## Pb2SnSe3 in P-3m1, (11-20)-oriented surface, 8.5 Å film
r2SCAN+rVV10 results
VBM depth below vacuum: 4.51 eV

## beta-Sn3N4 in P63/m, (0001) surface, 5.2 Å film
DFT (LDA) results
VBM depth below vacuum: 5.94 eV
experiment: Sn3N4 (Fd-3m): ionisation energy = 5.9 eV (film)

## Ge2SSe in Pmc21, sheet, 3 layers
DFT (LDA) results
remark: doubtful
VBM depth below vacuum: 4.78 eV
experiment: Ge2SSe (alloy, Pnma): ionisation energy = 5.6 eV (XPS)

## cassiterite (tin(IV) oxide), (001)-oriented surface, 8.0 Å film
HSE06@PBE results
VBM depth below vacuum: 7.85 eV
experiment: SnO2 (rutile, P42/mnm): ionisation energy = 8.5 eV

## zirconium titanate in Pmma, (100)-oriented surface, 5.8 Å film
DFT-PBEsol results
VBM depth below vacuum: 6.46 eV

## barium metatantalate in Pbam, (100)-oriented surface, 9.1 Å film
DFT-PBEsol results
VBM depth below vacuum: 5.86 eV

## Ga3P2As in P3m1, (11-20) surface, 5.8 Å film
DFT-PBE results
VBM depth below vacuum: 5.24 eV

## wurtzite gallium monophosphide, (11-20)-oriented surface, 5.8 Å film
MS2 results
VBM depth below vacuum: 5.91 eV
experiment: GaP (F-43m): ionisation energy = 6.01 eV

## lithium orthotellurate in R-3, (10-11)-oriented surface, 15.0 Å film
HSE06@PBE results
VBM depth below vacuum: 6.27 eV

## Mo2Se3Te, 2D sheet
DFT (LDA) results
VBM depth below vacuum: 5.40 eV

## anatase-type zirconium(IV) oxide, (001)-oriented surface, 8.0 Å film
HSE06@PBE results
VBM depth below vacuum: 7.15 eV

## α-SnSe in Pnma, sheet, 2 layers
r2SCAN+rVV10 results
VBM depth below vacuum: 4.55 eV
experiment: SnSe (orthorhombic (GeS-type, Pnma)): ionisation energy = 4.92 eV ((100) face, XPS secondary cut-off)